DFT results

Compound  Space group  Case  experiment  Method  Remark  Result
CaAu2AgZn2  P-3m1  -3% biaxial strain in the (0001) plane  -  r2SCAN+SOC  -  DOS near EF (about ±0.2 eV) 0.351 states/eV per atom; E_strain 19.66 meV per atom; average in-plane stress (tensile positive) -5.354 GPa
rock-salt indium mononitride  -  -2.4% biaxial strain in the (110) plane, other dimensions held  InN (F-43m): highest zone-centre phonon 457 cm⁻¹ (film, Raman scattering)  optB88-vdW  without LO-TO splitting  highest-frequency Γ mode without LO–TO splitting 320 cm-1